First-principles data

Q: What does PBE+D3(BJ) give for CuAu-ordered Ga2AsP [P-4m2]?
A: The mean atomic volume is 22 A^3/atom.

Q: What does DFT-PBE give for Si2CN4 (100) [#41] (11.1 Å film)?
A: The electron affinity (EA) is 2.8 eV.

Task: estimate the DFT-r2SCAN result for half-Heusler TiPtSn.
Answer: cell length a 6.188 Å
Experiment gives TiPtSn (F-43m) a = 6.16 Å (diffraction).

Q: What does DFT-PBEsol give for NbZrN2 (11-20) [#187] (7.6 Å film)?
A: The nearest-neighbor distance averaged over all atoms is 2.116 Å, the vertical distance between the film's topmost and bottommost nuclei is 6.115 Å and the minimum nearest-neighbour distance is 2.015 Å.

Task: estimate the PET-OMat-S (machine-learned potential) result for Hg2ZnTe3 (010) [#44] (6.7 Å film).
Answer: surface formation energy 0.1 J/m^2

Q: What does BLYP give for Se substituting for Cl (next to 1 Fe and 4 Li) in Li4CuFeCl8 [C2/m] (12.5% Se) (remark: doubtful)?
A: The average DOS within approximately ±0.4 eV of the Fermi level is 0.316 states/eV per atom and the spin polarisation of the electronic states near the Fermi level is -41.87 %.

Q: What does DFT-r2SCAN give for the (100) surface of HfNb3N4 [Imm2] (4.5 Å film)?
A: The work function φ is 4.0 eV.

Q: What does DFT (LDA) give for AuCuSb [Pmm2]?
A: The average DOS within approximately ±0.2 eV of the Fermi level is 0.366 states/eV per atom.

Task: estimate the SCAN result for Sn3SiGe2C2 [P3m1] (remark: doubtful: it includes the strain energy of another functional's geometry).
Answer: E_f 0.6 eV per atom

Q: What does PBE+D3 give for the (100) surface of Mg3Zn2O5 [C2/m] (8.7 Å film) (remark: doubtful: the gap is so narrow that the bands may be crossed or inverted)?
A: The theoretical smallest direct gap is 0.142 eV.

Q: What does r2SCAN+rVV10 give for TiVSi4 (001) [#13] (6.1 Å film) (remark: doubtful)?
A: The work function φ is 4.4 eV.

Task: estimate the PBE+rVV10L result for a Zn atom occupying an Al lattice site (site 1 of 3) in ordered In0.5Al0.5P [#156] (11.1% Zn).
Answer: theoretical width of the largest electronic gap close to E_F 1.282 eV and theoretical electronic gap between occupied and empty levels 0.000 eV
Experiment gives In0.5Al0.5P (alloy, F-43m) a smallest direct gap of 2.61 eV (film, 6e+17 carriers per cm³, p-type cladding layer in laser structure, photoreflectance).